Computed values

rev-vdW-DF2+U gives Hf2TiC2O (space group I4/mmm) (on the lattice of Hf2TiN2O) a near-Fermi-level density of states (DOS, window half-width ≈ 0.2 eV) of 0.293 states/eV per atom.

DFT (PBE) gives NbW2Mo3C6 (space group P3m1) a near-Fermi-level density of states (DOS, window half-width ≈ 0.4 eV) of 0.291 states/eV per atom.

DFT (PBEsol) predicts that InBSbAs (space group Pmm2, no. 25) (remark: without LO-TO splitting) has a highest Γ-point phonon frequency of 619 cm⁻¹.

DFT (PBEsol) gives TlSbPBr (space group R3m, no. 160) an atomic volume of 27 Å³ per atom.

DFT (PBE) predicts that Cd3SSe2 (space group Imm2) (remark: doubtful) has a one-third of the trace of the high-frequency dielectric tensor of 7.670 and a zero-frequency electronic refractive index (directional average) of 2.769.

DFT-LDA predicts that ordered Ge0.5Si2.5N4 (space group Pm, no. 6) has an atomic volume of 11 Å³ per atom.

PET-OMat-S (machine-learned potential) predicts that tetragonal lead titanium oxide (space group P4mm, no. 99) (+1.6% uniaxial deformation along [110], cell otherwise fixed) (remark: doubtful: it relaxed to a cell whose proportions differ from the given one's by over 8%) has a strain energy E_s of 2.347 meV atom⁻¹ and a uniaxial tensile stress (negative in compression) of 3.291 GPa.

DFT (PBEsol) gives ordered Hf0.2Zr0.4Ti0.4N (space group Immm, no. 71) an a-axis lattice constant of 3.120 Å, a cell length b of 4.425 Å, a c of 15.65 Å, a crystal density of 8.097 g/cm3, an average nearest-neighbor distance of 2.183 Å and a minimum first-shell distance around Hf of 2.186 Å.

HSE06@PBE gives CdZnCl2Br2 (space group Cm) a calculated VBM–CBM gap of 4.3 eV.

HSE06@PBE predicts that SrIn2P2 (space group P63/mmc) (-1.5% uniaxial strain along [0001]) has a calculated VBM–CBM gap of 0.9 eV.

rev-vdW-DF2 predicts that PdSeS (space group Pca21) (+3% biaxial strain in the (010) plane) (remark: doubtful) has a strain energy E_s of 12.43 meV atom⁻¹.

r2SCAN meta-GGA predicts that niobium phosphide (space group I41md, no. 109) has a bulk modulus of 195 GPa. Measurements on it find a bulk modulus of 207 GPa (synchrotron XRD in a diamond anvil cell).

DFT (PBEsol) predicts that MnPtAgSn (space group F-43m, no. 216) has a total magnetic moment per atom of 1.0 μB/atom.

DFT-LDA gives LISe (space group I4/mcm, no. 140) a calculated minimum direct energy gap of 1.185 eV. Experimentally, LiInSe2 (Pna21) has a band gap of 2.83 eV (300 K, UV-vis-NIR transmission).

DFT-LDA predicts that ordered W0.75Mo0.25Se2 (space group Pmm2, no. 25) has a calculated minimum direct energy gap of 1.076 eV.

PBE+D3(BJ) gives zirconium ditelluride (space group P-3m1, no. 164) (under 3 GPa pressure) an a-axis lattice constant of 3.776 Å, a c of 6.377 Å, a crystal density of 7.303 g/cm3, an average nearest-neighbor distance of 2.853 Å and an average nearest-neighbor distance at the 3-coordinate Te site of 2.853 Å. When ZrTe2 (P-3m1) at ambient pressure is measured, the density is 6.38 g/cm³. When ZrTe2 (octahedral, P-3m1) at ambient pressure is measured, a = 3.95, c = 6.63 Å (metal-rich sample).

DFT (PBEsol) gives AsGa2AlN4 (space group P-4m2, no. 115) (under 9 GPa pressure) an atomic volume of 12 Å³ per atom.

PBE+D3(BJ) predicts that PdRu3 (space group Pm-3m, no. 221) has a formation enthalpy of 0.2 eV per atom.

DFT (PBEsol) gives Hf2TiNb2N5 (space group Immm) (+2.25% biaxial strain in the (010) plane) an a-axis lattice constant of 3.179 Å, a cell length b of 4.361 Å, a c of 15.88 Å, a crystal density of 9.967 g/cm3, an average nearest-neighbor distance of 2.182 Å and a minimum first-shell distance around Ti of 2.180 Å.

HSE06@PBE predicts that Ba2ZrSnO6 (space group P4/mmm, no. 123) ((110) in-plane biaxial strain of -1.2%) has a calculated VBM–CBM gap of 5.4 eV. When unstrained BaZr0.5Sn0.5O3 (alloy, Pm-3m) is measured, the band gap is 4.2 eV (UV-vis diffuse reflectance at room temperature).

HSE06@PBE gives a two-dimensional (2D) nanosheet of ordered MoS0.5Se1.5 (remark: doubtful) an ionization energy of 5.4 eV.

WC gives AlF3 (space group Pm-3m) a m_e* of 0.61 m₀.

DFT (PBE) predicts that K2TaSbO6 (space group Fm-3m) has an ε_s of 21.

r²SCAN+rVV10 predicts that ordered Ba0.5Ca0.5NbO3 (space group Amm2, no. 38) (remark: doubtful) has a near-Fermi-level density of states (DOS, window half-width ≈ 0.2 eV) of 0.248 states/eV per atom.